First-principles data

Al3B3N5As (space group Amm2) | DFT-LDA | calculated electronic band gap 0.00 eV
Ba2AlTaO6 (space group P4/mmm) | DFT (PBE) | G_VRH 104.7 GPa | isotropic Young's modulus in the Voigt–Reuss–Hill (VRH) scheme 256.7 GPa | single-crystal elastic constant C11 308.9 GPa | single-crystal elastic constant C12 99.86 GPa | single-crystal elastic constant C13 99.33 GPa
ordered Ga0.5Al0.5As0.5Sb0.5 (space group P3m1), (0001) biaxial strain, ε = -0.8% | DFT (PBE) | cell volume per atom 26.3 Å3/atom
WC-type tantalum(III) nitride | AM05 | electronic DOS in a window of about ±0.2 eV centered on the Fermi energy 0.035 states/eV per atom | G_VRH 257.8 GPa | isotropic Young's modulus in the Voigt–Reuss–Hill (VRH) scheme 626.2 GPa | single-crystal elastic constant C11 677.7 GPa | single-crystal elastic constant C12 220.1 GPa | single-crystal elastic constant C13 158.8 GPa [experiment: TaN (hexagonal): Young's modulus = 590 GPa]
CrTaS4 (space group Cmmm), -0.75% uniaxial strain along [010] | DFT (PBE) | total magnetic moment per atom 0.45 Bohr magnetons per atom
ordered Si0.5Sn0.5 (space group Fm-3m) | DFT-LDA | cell volume per atom 21.2 Å3/atom
Co2Cu (space group I4/mmm) | r2SCAN+rVV10 | total magnetic moment per atom 1.20 Bohr magnetons per atom
AgAu4In (space group P-6m2) | DFT (PBE) | calculated electronic band gap 0.00 eV
Ir4CoCu4Al7 (space group Cmm2), (100) biaxial strain, ε = -2.25% | DFT-LDA | longest Al bond length in the first coordination shell 3.145 angstrom | ε_zz (z normal to the (100) plane) 1.896 %
wurtzite Si0.5Ge0.5, -3.6% [0001] uniaxial strain, lateral dimensions fixed | r2SCAN meta-GGA | minimum optical phonon frequency ω_min at the Γ point (imaginary modes negative) 65.56 cm^-1
Be2MgZn2O5 (space group Cm), (001) biaxial strain, ε = +3% | DFT (PBEsol) | length of lattice vector a 16.55 angstrom | b lattice parameter 3.074 angstrom | c lattice constant 3.946 angstrom | density ρ 4.324 g/cm3 | average distance from each atom to its closest neighbor 1.774 angstrom | minimum first-shell distance around Zn 1.964 angstrom
Cr7HgO12 (space group R-3) | PBE+U | enthalpy of formation -1.98 eV/atom
ordered Sr0.5Ba0.5ZrO3 (space group Amm2) | r2SCAN meta-GGA | cell volume per atom 14.6 Å3/atom
ordered Sn0.5Ge0.5S0.5Te0.5 (space group R3m), shear strain of +1.12% between the [1-100] and [0001] directions | HSE06@PBE | calculated electronic band gap 0.53 eV
BiSbO4 (space group Cmmm) | DFT (PBEsol) | minimum optical phonon frequency ω_min at the Γ point (imaginary modes negative) 65.95 cm^-1 | relative permittivity ε_r (electronic contribution, averaged over directions) 6.422 | mean long-wavelength refractive index 2.534
ordered Sn0.25Ge0.25Si0.5O2 (space group Pmmm), uniaxial strain ∥ [010]: +1.6% | HSE06@PBE | calculated direct band gap 4.153 eV
ordered In0.5Al0.5Sb (space group P3m1), (0001) biaxial strain, ε_∥ = +1%, ε_⊥ = 0 | PET-OMAD-S+D3(BJ) (machine-learned potential) | minimum optical phonon frequency ω_min at the Γ point (imaginary modes negative) 37.37 cm^-1
chalcopyrite copper aluminium disulphide | DFT (PBE) | effective mass of electrons 0.21 m_0 [experiment: electron mass = 0.12 m_e (single crystal, exciton reflectivity analysis)]
ordered ZnS0.5Se0.25Te0.25 (space group Pmm2), (010) biaxial strain, ε = -2% | DFT (PBEsol) | cell volume per atom 21.5 Å3/atom
YSc2N3 (space group Immm) | DFT (PBEsol) | minimum optical phonon frequency ω_min at the Γ point (imaginary modes negative) 155.8 cm^-1
Si2CGe (space group Cm), +3% [100] uniaxial strain, lateral dimensions fixed | DFT (PBE) | electronic DOS in a window of about ±0.4 eV centered on the Fermi energy 0.197 states/eV per atom | strain energy per atom 8.515 meV atom⁻¹ | uniaxial stress σ (positive in tension) 6.017 GPa
Ba2LaCu3O6 (space group P4/mmm), lattice parameters set to Ba2LaAg3O6 values | DFT (PBEsol) | maximum local spin moment 0.194 Bohr magnetons
CsKBr2 (space group P-3m1) | PET-OMat-S (machine-learned potential) | single-crystal elastic constant C44 7.12 GPa
HfNbO4 (space group P-4m2), P = 6 GPa | DFT (PBEsol) | electronic DOS in a window of about ±0.2 eV centered on the Fermi energy 0.654 states/eV per atom
AgCdVF6 (space group P-31c) | r2SCAN meta-GGA | maximum local spin moment 1.850 Bohr magnetons
indium monophosphide | r2SCAN meta-GGA (remark: without LO-TO splitting) | highest phonon wavenumber at q = 0 (without LO–TO splitting) 296 cm^-1 [experiment: highest zone-centre phonon = 302 cm⁻¹ (zinc blende, confocal micro-Raman)]
Ti3HfCN3 (space group R3m), (0001) biaxial strain, ε = +1.5% | PET-OMAD-S (machine-learned potential) | strain energy per atom 6.072 meV atom⁻¹ | mean in-plane normal stress in the tension-positive convention 6.547 GPa
Pt3Se4Te2 (space group P-3m1), P-3m1 atomic arrangement with 67% mixed pairs | PBE+D3(BJ) | electronic DOS in a window of about ±0.2 eV centered on the Fermi energy 0.356 states/eV per atom | energy relative to the ordered P3m1 structure 3.007 meV atom⁻¹
ordered Ta0.5Nb0.5C (space group P-6m2) | DFT (PBEsol) | electronic DOS in a window of about ±0.2 eV centered on the Fermi energy 0.810 states/eV per atom | average electron speed at the Fermi level 3.403 10⁵ m/s
Nb2Se5 (space group C2/m) | DFT (PBE) | enthalpy of formation -0.45 eV/atom
KLiS2 (space group P63/mmc) | DFT (PBEsol) | hole effective mass m_h* harmonically averaged over directions 0.734 m_0
BaCeNCl3 (space group Ima2) | DFT (PBE) | calculated direct band gap 1.375 eV